{"compound": "beta-O2Sb", "method": "HSE06 hybrid DFT", "calculated smallest direct gap [eV]": 3.503, "expt.": "O2Sb (Pna21): band gap 3.26 eV (powder, UV-vis absorption at room temperature)"}
{"compound": "SnGeO4", "space_group": "Cmmm", "system": "neutral Sn vacancy, 24-atom cell", "method": "DFT (PBEsol)", "net spin moment of the cell [μB]": 3.963, "largest spin moment on one atom [μB]": 0.647}